DFT results

Q: What does MACE-MPA-0 (machine-learned potential) give for GeO6Ti2 in C2?
A: The volume is 18.2 Å^3/atom.

Q: What does r2SCAN+D4 give for the α-Al2O3(0001) surface in R-3c (4.4 Å thick layer)?
A: The electron affinity is 1.79 eV.
As measured, Al2O3 (phase not stated) has an electron affinity of 1.92 eV.

Q: What does DFT-PBEsol give for Cl substituting for C in Nb5C2N3 in P-6m2 (1 in 8)?
A: The lattice parameter along the a axis is 2.980 Å, the c lattice constant is 14.41 Å, the average distance from the dopant site to its 6 nearest neighbors is 2.366 Å and the atomic volume change ΔΩ/Ω_0 is 1.689 %.

Task: estimate the DFT-PBE result for Sn incorporated on the Bi sublattice in BiF6Li in R-3 (sublattice concentration 1/4).
Answer: energy of substitution -0.11 eV

Task: estimate the rev-vdW-DF2 result for an atomically thin sheet of MnPtS4 in P2/m (2 layers thick).
Answer: electron affinity 5.83 eV

Task: estimate the DFT-PBEsol result for AlGa3In4P8 in P3m1.
Answer: orientationally averaged effective hole mass (harmonic average) 0.242 m₀ and alloy formation enthalpy from the P3m1 parent compounds InGaP2 and InAlP2 1.042 meV per atom

Q: What does PET-OMat-S (machine-learned potential) give for the rutile O2V(100) surface in P4_2/mnm (9.1 Å thick layer)?
A: The surface energy per unit area is 1.03 J/m2.

Q: What does PBE+D3(BJ)+U give for the chalcopyrite CuInSe2(110) surface in I-42d (8.3 Å thick layer) (remark: doubtful: it includes the strain energy of another functional's geometry)?
A: The surface energy per unit area is 0.55 J/m2.

Q: What does SevenNet-l3i5 (machine-learned potential) give for As incorporated on the C sublattice in CGeSi2 in R3m (sublattice concentration 1/7) (remark: doubtful: it relaxed to a cell whose proportions differ from the given one's by over 8%)?
A: The energy of substitution is -0.01 eV.

Task: estimate the DFT-PBEsol result for a neutral O vacancy in ordered Mg0.5Zn0.5O in P-4m2 (calculated in a cell of 32 atoms).
Answer: average nearest-neighbor outward relaxation at the defect site -0.102 Å and largest displacement of a host atom 0.244 Å

Task: estimate the HSE06@PBE result for the (001) surface of GeSiO4 in P21 (14.3 Å film).
Answer: electron affinity 5.02 eV

Q: What does DFT-PBEsol give for a neutral native Si interstitial in ordered Sn0.25Si0.75 in P-4m2 (calculated in a cell of 32 atoms)?
A: The largest displacement of a host atom is 0.082 Å.

Task: estimate the DFT-PBEsol result for the Au(111) surface (21.2 Å thick layer).
Answer: work function Φ 5.33 eV
As measured, it has a work function of 5.5 eV ((111) face, two-photon photoemission).

Q: What does DFT-PBEsol give for a film with its surfaces parallel to the (110) planes of FeSbTi (roughly 8 angstroms thick)?
A: The density of states N(E) averaged over approximately E_F ± 0.2 eV is 0.818 states/eV per atom, the spin polarisation near the Fermi level is -27.29 % and the highest spin magnetic moment among all atomic sites is 1.668 μB.

Task: estimate the DFT-PBE result for the AgO4Sr2(001) surface in I4/mmm (18.7 Å thick layer) (remark: doubtful).
Answer: density of states N(E) averaged over approximately E_F ± 0.2 eV 0.184 states/eV per atom

Task: estimate the PBE+D3 result for the N2SrZn2(11-20) surface in P-3m1 (5.4 Å thick layer) (remark: doubtful: it includes the strain energy of another functional's geometry).
Answer: surface energy per unit area 1.45 J/m2

Task: estimate the DFT-PBE result for neutral Ta on the P site (site 3 of 7) in Mo5P7TaW in P3m1 (supercell size: 42 atoms, reference: pure elements).
Answer: defect formation energy 4.16 eV

Q: What does DFT-PBE give for ordered GaAs0.8Sb0.2 in R3m?
A: The C44 is 32.92 GPa.

Q: What does Tersoff (force field) give for the 2H-AsGa(11-20) surface (6.0 Å thick layer)?
A: The surface energy per unit area is 0.92 J/m2.
As measured, AsGa (zinc-blende, F-43m) has a surface energy of 0.86 J/m² ((110) face).

Q: What does DFT (LDA) give for an atomically thin sheet of β-H2NiO2 (1 monolayer)?
A: The electron affinity is 1.05 eV.

Task: estimate the DFT-PBEsol result for a neutral Co vacancy in BeCo2O3 in Imm2 (calculated in a cell of 30 atoms) (remark: doubtful: the moment doesn't fit the electron count, so bands are partly filled on this k-mesh).
Answer: M_tot per cell 3.401 μB and highest spin magnetic moment among all atomic sites 2.369 μB

Q: What does r2SCAN+rVV10 give for an atomically thin sheet of HfSe8SnZr2 in C2/m (1 monolayer)?
A: The electron affinity is 5.59 eV.

Task: estimate the rVV10 result for the (001) surface of epsilon-Ti2N in P42/mnm (6.0 Å film).
Answer: density of states N(E) averaged over approximately E_F ± 0.2 eV 1.132 states/eV per atom

Task: estimate the r2SCAN+rVV10 result for a sheet of HfTiS2Se2 in Cm (2 layers).
Answer: electron affinity 5.53 eV